Computed values

At the GGA-PBEsol level, AlB2N3 [I-4m2] (+1.6% biaxial strain in the (001) plane, other dimensions held) shows an electron effective mass of 0.39 m0.
At the GGA-PBEsol level, A15 Ta3Si shows a mass density of 14.54 g/cm^3, a mean nearest-neighbor separation of 2.611 Å, a unit-cell parameter a of 5.071 Å and an average distance from the Ta site to its 14 nearest neighbors of 2.947 Å. As measured, Ta3Si (PTi3 type, P42/n) has a density of 14.11 g/cm³.
At the LAK level, cubic CoB [Pm-3m] shows a density of electronic states g(E) within roughly 0.2 eV on either side of the Fermi level of 0.414 states/eV per atom and a Fermi velocity averaged over the Fermi surface of 2.811 10⁵ m/s.
According to GGA-PBE, tetragonal Ir2RhPt [P4mm] has a density of electronic states g(E) within roughly 0.2 eV on either side of the Fermi level of 1.125 states/eV per atom, a Fermi velocity averaged over the Fermi surface of 4.664 10⁵ m/s, a direction-averaged Drude plasma frequency of 7.493 eV, an intraband plasma energy for polarisation parallel to the basal plane of 7.915 eV, an intraband plasma frequency ωp (E ∥ c) of 6.568 eV and a directionally averaged resistivity–mean free path product of 4.949 10⁻¹⁶ Ω m².
According to GGA-PBEsol, fluorite-type LaH2 (+1% biaxial strain parallel to (001)) has a min. optical phonon freq. at Γ (imag. as negative) of 827.3 cm-1, a phonon contribution to the basal-plane electrical resistivity at 300 K of 16.97 uOhm cm, a c-axis ρe-ph at 300 K of 15.88 uOhm cm, an electron-phonon coupling strength λ of 0.198 and an average distance an electron travels between collisions at 300 K of 10.39 nm. As measured, unstrained LaH2 (Fm-3m) has a resistivity of 30 μΩ cm (295 K).
At the GLLB-SC level, tetragonal KNa2CuO2 [I4mm] (at 12 GPa) shows an electron effective mass of 0.99 m0.
According to rev-vdW-DF2, Mg2STe [P-4m2] has an electron effective mass of 0.25 m0.
According to GGA-PBEsol, wurtzite ZnS [P63mc] (+0.5% uniaxial strain along [0001]) has a unit-cell parameter a of 3.774 Å, a lattice constant c of 6.233 Å, a mass density of 4.210 g/cm^3, a mean nearest-neighbor separation of 2.318 Å, a shortest Zn nearest-neighbour distance of 2.318 Å and a first-shell Zn bond distance (max.) of 2.325 Å. In experiments on unstrained ZnS (wurtzite 2H, P63mc), the density is 4.09 g/cm³ (X-ray density). In experiments on unstrained ZnS (wurtzite, P63mc), a = 3.82, c = 6.25 Å.
According to MACE-MPA-0 (machine-learned potential), AlRu [P63/mmc] (on the lattice of AlCu) has a bulk modulus B0 of 229 GPa. Experiment gives unstrained AlRu (Pm-3m) a bulk modulus of 208 GPa.
According to GGA-PBEsol, antifluorite Na2O has an electron effective mass of 0.32 m0.
At the MACE-MPA-0 (machine-learned potential) level, rhombohedral MgZnSe2 [R-3m] shows a bulk modulus B0 of 67 GPa.
At the PBEsol on HSE06 bands+SOC level, tetragonal AlBAs2 [P-4m2] (+1% uniaxial strain parallel to [100]) (remark: doubtful) shows an isotropic average of the electron mobility at T = 300 K of 246.4 cm²/(V s), an electron mobility parallel to the applied stress at 300 K of 452.0 cm²/(V s), a direction-averaged hole drift mobility at 300 K of 714.7 cm²/(V s), a hole mobility along the stress direction at 300 K of 279.1 cm²/(V s) and an average hole mobility perpendicular to the stress at 300 K of 932.6 cm²/(V s).